DFT results

[PBEsol] CsYIn2Br6 [R3], S substitutional on Br (S_Br) (site 1 of 2), substitution level 1/18: lattice constant c = 21.31 Å, mean distance from the doped site to its nearest neighbour = 2.541 Å, change in volume per atom = -5.403 %
[PBEsol] Fe2Pt4Pd3 [C2/m], (001) facet, slab thickness = 15.4 Å: density of states within about 0.2 eV of the Fermi level = 1.008 states/eV per atom, spin polarisation near the Fermi level = -25.84 %
[GW (G₀W₀@r²SCAN)] LiCNS [Pnma], neutral C on the S site (C_S), 32-atom host supercell: calculated gap between filled and empty levels = 3.803 eV
[r²SCAN+rVV10] 6R-tantalum diselenide [R3m], Y substitutional on Ta (Y_Ta) (site 1 of 2), substitution level 1/8: substitution energy = -1.7 eV
[HSE06] Fe2CoNi3 [Cmmm], (100) facet, slab thickness = 3.5 Å (remark: doubtful: it includes the strain energy of another functional's geometry): surface energy = 2.1 J/m²
[PBEsol+DMFT] Pt2Ni3 [I4/mmm], (110) facet, slab thickness = 5.7 Å: largest lasting moment of a d shell in the paramagnet = 0.711 μB, largest instantaneous moment of a d shell = 1.060 μB, mass enhancement of the quasiparticles = 2.483
[r²SCAN+D3(BJ)] ordered GaTe0.625S0.375 [P3m1], Sb substitutional on S (Sb_S) (site 2 of 3), substitution level 1/9: lattice constant a = 3.926 Å, lattice constant c = 32.58 Å, mean distance from the doped site to its 3 nearest neighbours = 2.635 Å, change in volume per atom = 0.735 %
[PBEsol] RuCu3Al8 [Pm-3m], Si substitutional on Al (Si_Al), substitution level 1/32: substitution energy = 0.0 eV
[r2SCAN] InCdGaF6 [P312], neutral H at an interstitial site (H_i), 27-atom host supercell: largest shift of a host atom = 0.868 Å
[r²SCAN+D4] AuAs2F12 [P-1], O substituting for F (site 5 of 6), 1 in 24: density of states within about 0.4 eV of the Fermi level = 0.096 states/eV per atom
[mBEEF] HfTi2TaN4 [Pmm2], neutral Hf vacancy (V_Hf), 32-atom host supercell: density of states within about 0.4 eV of the Fermi level = 0.311 states/eV per atom
[SG4] HfNiSi2 [P4/nmm], Pt substitutional on Ni (Pt_Ni), substitution level 1/8: density of states within about 0.4 eV of the Fermi level = 0.576 states/eV per atom
[OFR2] V3Pd2 [I4/mmm]: density of states within about 0.4 eV of the Fermi level = 0.901 states/eV per atom
[r²SCAN+D4] Ca2SCl2 [R-3m], 2D slab, 3L: calculated band gap = 4.2 eV
[HISS+SOC] Cs5HBr4 [I4/mmm]: calculated band gap = 4.0 eV
[r2SCAN] Sc3AsS2 [P-3m1], Si substitutional on As (Si_As), substitution level 1/4: substitution energy = 1.6 eV
[EAM (force field)] Co2Pt2Ni3 [I4/mmm], (001) facet, slab thickness = 12.2 Å: surface energy = 2.7 J/m²
[revTPSS] ReSTe [P-1], 2D slab, 1 monolayer: electron affinity = 4.0 eV
[PBEsol] MgY4AuZn2 [R-3m], neutral Mg vacancy, 32-atom cell: density of states within about 0.4 eV of the Fermi level = 0.888 states/eV per atom
[HSE06] ZrPd2Au [I4/mmm], (100) facet, slab thickness = 6.0 Å: work function = 4.1 eV
[HSE06] FePd2Ni6 [C2/m], (010) surface, 7.1 Å film: density of states within about 0.2 eV of the Fermi level = 0.247 states/eV per atom, spin polarisation near the Fermi level = -17.31 %, largest spin moment on one atom = 3.604 μB
[r2SCAN] TaNb2MoCo12 [I4mm]: lattice constant a = 5.075 Å, lattice constant c = 14.36 Å
[HSE06] Sc2TiZnN [P4/mmm], neutral Sc vacancy (V_Sc), 30-atom host supercell: density of states within about 0.4 eV of the Fermi level = 0.427 states/eV per atom
[r2SCAN] ZnVO3 [P-1]: volume = 14 Å³ per atom
[r²SCAN+rVV10] triiron silicide [Fm-3m]: density of states within about 0.4 eV of the Fermi level = 0.724 states/eV per atom, spin polarisation near the Fermi level = -40.33 %, largest spin moment on one atom = 2.650 μB [observed: ordered moment 1.35 μB (DO3 ordered, for Fe, polarized neutron diffraction)]
[PBEsol] V2Ga, (110) film, about 11 Å thick: lattice constant a = 4.393 Å, lattice constant b = 8.366 Å, mean distance to the nearest neighbour = 2.505 Å, height between the outermost atoms = 9.249 Å
[r²SCAN+SOC] ordered Hg0.5Zn0.5Se [P3m1], Ga substitutional on Zn (Ga_Zn) (site 4 of 4), substitution level 1/12 (remark: doubtful: it includes the strain energy of another functional's geometry): substitution energy = 1.2 eV
[HLE16] SrZn2P2 [P-3m1], (11-20) facet, slab thickness = 4.0 Å: ionization potential = 5.2 eV [observed: SrZn2P2 (P-3m1): ionisation energy 5 eV (powder, photoelectron yield spectroscopy)]
[HSE06] La2Rh2Zn [C2/c], (001) surface, 7.7 Å film: density of states within about 0.2 eV of the Fermi level = 0.407 states/eV per atom
[r2SCAN] chromium diarsenide [C2/m], (100) facet, slab thickness = 7.6 Å: surface energy = 0.6 J/m²
[PBEsol] In3Ga5P4As4 [Cm]: calculated band gap = 0.4 eV
[HSE06] monoclinic wolframite scandium niobate, Er substitutional on Nb (Er_Nb), substitution level 1/4 (remark: doubtful): calculated widest gap near the Fermi level = 3.422 eV [observed: undoped ScNbO4 (monoclinic wolframite-type, P2/c): band gap 4.8 eV (powder, UV-vis diffuse reflectance)]